Simulation summary

δ-HfN by SCAN -> elastic tensor component C<sub>44</sub> 122.1 GPa, Voigt-Reuss-Hill Poisson ratio ν<sub>VRH</sub> 0.262, polycrystalline longitudinal elastic wave velocity v<sub>l</sub> 6.039 km s⁻¹, transverse sound velocity v<sub>t</sub> of the polycrystalline aggregate 3.431 km s⁻¹, elastic-constant Debye temperature T<sub>D</sub> 505.3 K; vs expt.: C44 = 150 GPa (295 K, neutron scattering), Poisson's ratio = 0.28 (sound velocity), Debye temperature = 421 K (B1, calorimetric, computed per mole of metal atoms, not per mole of all atoms, low-temperature specific heat)
ordered Ta<sub>0.5</sub>Nb<sub>0.5</sub>N (P-3m1) by MACE-MPA-0 (machine-learned potential) -> elastic tensor component C<sub>44</sub> 157.9 GPa, Voigt-Reuss-Hill Poisson ratio ν<sub>VRH</sub> 0.280, polycrystalline longitudinal elastic wave velocity v<sub>l</sub> 7.068 km s⁻¹, transverse sound velocity v<sub>t</sub> of the polycrystalline aggregate 3.910 km s⁻¹, elastic-constant Debye temperature T<sub>D</sub> 586.3 K